{"compound": "ordered MgS0.75Te0.25", "space_group": "Cm, No. 8", "method": "DFT (PBEsol)", "mean atomic volume [Å³ per atom]": 24.9}
{"compound": "hafnium zirconium titanium nitride (HfZr3TiN5)", "space_group": "Cm, No. 8", "system": "[001] axis strained uniaxially by +2.4%", "method": "DFT (PBEsol)", "mean atomic volume [Å³ per atom]": 11.4}
{"compound": "Ge2SSe", "space_group": "Amm2", "method": "DFT-LDA", "mean atomic volume [Å³ per atom]": 20.2}
{"compound": "HfTiCN", "space_group": "R3m, No. 160", "system": "[0001] axis strained uniaxially by +1.5%", "method": "DFT (PBE)", "mean atomic volume [Å³ per atom]": 11.1}
{"compound": "Ge3Sb2Se3Te3", "space_group": "C2/m, No. 12", "method": "DFT (PBEsol)", "mean atomic volume [Å³ per atom]": 26.3}
{"compound": "BiTe", "space_group": "R-3m", "method": "GFN1-xTB (tight binding)", "remark": "doubtful: it relaxed to a cell whose proportions differ from the given one's by over 8%", "mean atomic volume [Å³ per atom]": 29.0, "measured": "BiTe (P-3m1): volume 33.94 Å³/atom (diffraction)"}
{"compound": "LiCa2Ga intermetallic", "space_group": "Fm-3m, No. 225", "method": "PBE+D3(BJ)", "mean atomic volume [Å³ per atom]": 25.1}
{"compound": "Pb3C2Ge", "space_group": "P3m1, No. 156", "method": "PET-OMAD-S (machine-learned potential)", "mean atomic volume [Å³ per atom]": 22.0}
{"compound": "hcp Cd", "system": "[11-20] axis strained uniaxially by +1.5%", "method": "PET-MAD-S 1.6 (machine-learned potential)", "mean atomic volume [Å³ per atom]": 22.2, "measured": "unstrained Cd (P63/mmc): volume 21.59 Å³/atom (diffraction)"}
{"compound": "HgZnTe2", "space_group": "P3m1", "method": "Stillinger-Weber (force field)", "mean atomic volume [Å³ per atom]": 30.9}
{"compound": "ordered Ge0.625Si0.375", "space_group": "Cm, No. 8", "system": "[010] axis strained uniaxially by -3%", "method": "Tersoff (force field)", "mean atomic volume [Å³ per atom]": 21.3}
{"compound": "tantalum vanadium oxide (TaVO5)", "space_group": "C2/m, No. 12", "method": "PET-OMat-S (machine-learned potential)", "mean atomic volume [Å³ per atom]": 16.9, "measured": "TaVO5 (Pnma): volume 16.19 Å³/atom (diffraction)"}
{"compound": "lead tin oxide (PbSnO3)", "space_group": "P4mm, No. 99", "method": "rev-vdW-DF2", "mean atomic volume [Å³ per atom]": 14.0, "measured": "PbSnO3 (Fd-3m): volume 15.39 Å³/atom (diffraction)"}
{"compound": "NbSiC2", "space_group": "P3m1, No. 156", "system": "P3m1 chemical order, 38% hetero-pairs", "method": "PET-MAD-S 1.6 (machine-learned potential)", "mean atomic volume [Å³ per atom]": 12.3}
{"compound": "WAl2 intermetallic", "space_group": "Fm-3m, No. 225", "method": "DFT (PBEsol)", "mean atomic volume [Å³ per atom]": 18.7}
{"compound": "Cd2P2O7", "space_group": "C2/m, No. 12", "method": "PET-MAD-S 1.6 (machine-learned potential)", "mean atomic volume [Å³ per atom]": 12.5, "measured": "Cd2P2O7 (P-1): volume 12.12 Å³/atom (292 K, diffraction)"}
{"compound": "Pb2FeNbO6", "space_group": "P4/mmm", "system": "-1% biaxial strain in the (100) plane", "method": "DFT (PBE)", "mean atomic volume [Å³ per atom]": 12.9}
{"compound": "lead gallium telluride (PbGa2Te4)", "space_group": "I-4m2, No. 119", "system": "at 3 GPa", "method": "DFT (PBEsol)", "mean atomic volume [Å³ per atom]": 27.7}
{"compound": "BaSrZr2O6", "space_group": "P4/mmm", "method": "PET-OMat-S (machine-learned potential)", "mean atomic volume [Å³ per atom]": 14.9}
{"compound": "Bi2Al4O9", "space_group": "Pbam", "system": "-0.75% biaxial strain in the (001) plane", "method": "DFT (PBEsol)", "mean atomic volume [Å³ per atom]": 11.8, "measured": "unstrained Bi2Al4O9 (Pbam): volume 11.91 Å³/atom (300 K, diffraction)"}
{"compound": "Y2PdInSn4 intermetallic", "space_group": "P4/mmm, No. 123", "system": "[110] axis strained uniaxially by +1.5%", "method": "PET-OMat-S (machine-learned potential)", "mean atomic volume [Å³ per atom]": 24.2}
{"compound": "cubic SrZrO3", "space_group": "Pm-3m", "method": "rigid-ion Morse (force field)", "mean atomic volume [Å³ per atom]": 14.4, "measured": "SrZrO3 (Pnma): volume 13.79 Å³/atom (diffraction)"}
{"compound": "TaSiC2", "space_group": "P3m1, No. 156", "system": "biaxially strained by +1% in the (0001) plane", "method": "DFT (PBEsol)", "mean atomic volume [Å³ per atom]": 12.3}
{"compound": "SnGeO4", "space_group": "Pmn21", "system": "-1.6% biaxial strain in the (001) plane", "method": "PET-OMat-S (machine-learned potential)", "mean atomic volume [Å³ per atom]": 11.0}
{"compound": "calcium lead antimonide (CaPb2Sb2)", "space_group": "P-3m1, No. 164", "method": "PET-MAD-S 1.6 (machine-learned potential)", "mean atomic volume [Å³ per atom]": 34.0}
{"compound": "layered perovskite TiLaKO4", "system": "biaxially strained by -1.6% in the (001) plane", "method": "DFT (PBEsol)", "mean atomic volume [Å³ per atom]": 13.8, "measured": "unstrained TiLaKO4 (P4/nmm): volume 14.20 Å³/atom (298 K, diffraction)"}
{"compound": "TiNbC2", "space_group": "R-3m", "method": "DFT (PBEsol)", "mean atomic volume [Å³ per atom]": 10.5}
{"compound": "KSrI3", "space_group": "P4/mbm", "method": "PET-OMAD-S (machine-learned potential)", "mean atomic volume [Å³ per atom]": 46.6}
{"compound": "Mo4S5SeTe2", "space_group": "Cm, No. 8", "system": "biaxially strained by -0.75% in the (100) plane", "method": "rev-vdW-DF2", "mean atomic volume [Å³ per atom]": 20.0}
{"compound": "potassium lanthanum zirconium oxide (KLaZr2O6)", "space_group": "P4/mmm, No. 123", "method": "SevenNet-0+D3(BJ) (machine-learned potential)", "mean atomic volume [Å³ per atom]": 14.4}
{"compound": "Sb4S3Se3", "space_group": "Pm", "system": "+1.2% biaxial strain in the (001) plane", "method": "PET-OMAD-S+D3(BJ) (machine-learned potential)", "mean atomic volume [Å³ per atom]": 23.5}
{"compound": "tungsten rhenium selenide (WReSe4)", "space_group": "P-6m2, No. 187", "system": "at 2 GPa", "method": "PBE+D3(BJ)", "mean atomic volume [Å³ per atom]": 18.9}